Formula; Symmetry; System; Theory; Remark; Result; measured
fluorite-type Al2Cu; Fm-3m; started as Fm-3m; EAM (force field); -; volume per atom 17.0 Å3/atom; Al2Cu (I4/mcm): volume = 14.96 Å³/atom (diffraction)
PdAu4Cu3Sn4; C2/m; +1.6% uniaxial strain along [010]; WC; -; calculated electronic band gap 0.00 eV; -
NaLaRu2O6; P4/mmm; -; MACE-MPA-0 (machine-learned potential); without LO-TO splitting; highest Γ-point phonon frequency 722 1/cm; -
Tb2FeIr5B2; P4/mbm; -; GGA-PBE; -; formation energy per atom -0.59 eV/atom; -
HfZrGe2O8; I-4; -; SevenNet-0 (machine-learned potential); -; "c44 66.23 GPa; Hill-averaged Poisson ratio 0.331; longitudinal sound velocity v_l (polycrystalline) 6.689 km s⁻¹; shear sound speed (polycrystalline) 3.365 km s⁻¹; θ_D from the mean sound velocity 510.1 K"; -
Zn3SSeTe; P3m1; -1.5% biaxial strain in the (0001) plane; PET-OMat-S (machine-learned potential); -; "elastic strain energy 3.730 meV per atom; average in-plane stress (tensile positive) -1.693 GPa"; -
HfTaC2; Cm; -; GGA-PBE; -; volume per atom 11.8 Å3/atom; -
Mo2WO9; P-3m1; at 2.5 GPa; GGA-PBEsol; doubtful: the gap is so narrow that the bands may be crossed or inverted; calculated minimum vertical band gap 0.313 eV; -
CdSnPBi; R3m; -; PET-OMat-S (machine-learned potential); -; formation energy per atom 0.01 eV/atom; -
CsCl-type IrAl; -; -; GGA-PBEsol; doubtful: the smearing may have much effect on the result; "G_VRH 98.78 GPa; Hill-averaged Young's modulus 261.5 GPa; c11 327.1 GPa; c12 207.4 GPa; Hill-averaged Poisson ratio 0.324; longitudinal sound velocity v_l (polycrystalline) 5.276 km s⁻¹"; -
ZnO (zinc monoxide); -; +0.8% uniaxial strain along [1-100]; HSE06@PBE; -; calculated electronic band gap 2.45 eV; unstrained ZnO (P63mc): band gap = 3.2 eV (bulk)
Ba2LiOsO6; Fm-3m; +1.5% biaxial strain in the (111) plane, other dimensions held; GGA-PBE; -; "mean nearest-neighbor separation 2.147 Å; smallest first-neighbour distance of oxygen 1.918 Å; maximum first-shell bond length around oxygen 1.918 Å"; -
HfZr6TiN8; P2/m; -; r²SCAN; -; average DOS within approximately ±0.4 eV of the Fermi level 0.331 states/eV per atom; -
CoPdNi2; R3m; -; PET-OMat-S (machine-learned potential); -; "G_VRH 83.68 GPa; Hill-averaged Young's modulus 217.9 GPa; c11 320.0 GPa; c12 132.4 GPa; c13 102.2 GPa; c33 335.8 GPa"; -
HfTa2NbC4; Cmmm; -1.5% uniaxial strain along [100]; GGA-PBE; -; volume per atom 11.4 Å3/atom; -
rutile magnesium difluoride; -; -2% biaxial strain in the (001) plane; GGA-PBE; -; "elastic strain energy 5.909 meV per atom; average in-plane stress (tensile positive) -3.774 GPa"; -
ZrPtS4; P2/m; +1.6% biaxial strain in the (100) plane; PBE+D3(BJ); -; softest optical mode frequency at q = 0 (negative if unstable) -117.6 1/cm; -
InGa2AlO6; Cm; +1% uniaxial strain along [001]; LDA; -; hole effective mass (harmonic mean over directions) 2.934 m_0; -
TiO (titanium(II) oxide); P-6m2; -; GFN1-xTB (tight binding); doubtful: the gap is so narrow that the bands may be crossed or inverted; calculated minimum vertical band gap 0.140 eV; -
PbSnS2; P21/m; -; LDA; -; volume per atom 23.6 Å3/atom; -
BaTiO3 (barium metatitanate); C2221; +0.8% biaxial strain in the (001) plane; GGA-PBEsol; -; electron effective mass 0.70 m_0; unstrained BaTiO3 (phase not stated): electron mass = 10 m_e (smallest effective mass, slightly oxygen-deficient)
CdI2-type hafnium(IV) sulfide; -; +2.25% shear strain between [1-100] and [0001]; PBE0; -; calculated minimum vertical band gap 3.495 eV; -
W3MoS8; Imm2; +4.5% shear strain between [001] and [010]; PBE+D3(BJ); -; "mean nearest-neighbor separation 2.402 Å; smallest first-neighbour distance of sulfur 2.397 Å; maximum first-shell bond length around sulfur 2.410 Å"; -
In3P2As; P3m1; -; GGA-PBEsol; -; "calculated density 5.068 g cm⁻³; mean nearest-neighbor separation 2.559 Å; a 4.205 Å; c-axis lattice parameter 10.30 Å; ⟨d⟩ from the In site to its 4 NNs 2.575 Å"; -